First-principles data

When Y2Cu2SeS3 (space group P-1) is calculated with r2SCAN, the crystallographic density Dx is 5.20 g/cm^3, the decomposition energy (negative if stable) is 5 meV atom⁻¹ and the cohesive energy is 4.99 eV per atom. We ran PBE on orthorhombic ZrTiNi2Si2 (space group Pmn21) and found that its V/N is 14.2 Å³/atom. We ran HSE06 on rhombohedral Li3Y2AsP2 (space group R-3m) and found that its calculated minimum direct energy gap is 1.31 eV. We ran r²SCAN+rVV10 on Cs2LiYBi2 (space group P-4m2) and found that its crystallographic density Dx is 5.43 g/cm^3, its decomposition energy (negative if stable) is -28 meV atom⁻¹ and its cohesive energy is 2.90 eV per atom. When cubic Ba2AuAs (space group Fm-3m) is calculated with r²SCAN+rVV10, the bulk modulus is 42 GPa. When tetragonal Tl2CoPtF6 (space group P4/mmm) is calculated with r²SCAN+U, the V/N is 15.5 Å³/atom. When orthorhombic LiBePO4 (space group Pna21) is calculated with r2SCAN, the net magnetic moment μ is 0.00 μ_B/atom. When chalcopyrite ZnSiAs2 (space group I-42d) is calculated with HSE06, the V/N is 21.7 Å³/atom. When hexagonal CsLaO2 (space group P63/mmc) is calculated with PBE, the crystallographic density Dx is 5.86 g/cm^3, the decomposition energy (negative if stable) is -46 meV atom⁻¹ and the cohesive energy is 5.35 eV per atom. When tetragonal Ba3Mg4Cu2Ge6 (space group I4/mmm) is calculated with r2SCAN, the formation energy per atom is -0.48 eV per atom. We ran DD-r²SCANH with spin-orbit coupling on ZnGeN2 (space group Pmc21) and found that its Eg^dir − Eg (DD-r2SCANH) is 0.00 eV. As measured, Bi4Ge3O12 (I-43d) has a volume of 15.22 Å³/atom (diffraction). When BGO (Bi4Ge3O12) is calculated with HSE06, the V/N is 15.7 Å³/atom. We ran PBEsol, fully quasi-harmonic on tetragonal La4ThP3S2 (space group I4/mmm) and found that its PBEsol orientation-averaged coefficient of linear thermal expansion α at 300 K in the full quasiharmonic approximation is 8.0 ppm/K. When orthorhombic ThFe2Si2 (space group Fmmm) is calculated with r2SCAN, the formation energy per atom is -0.37 eV per atom. We ran r2SCAN on LuHgBr3 (space group Pm-3m) and found that its calculated energy band gap is 2.35 eV. We ran r²SCAN+rVV10 on NaNi2AlO6 (space group Cm) (no spin) and found that its calculated energy band gap is 1.40 eV.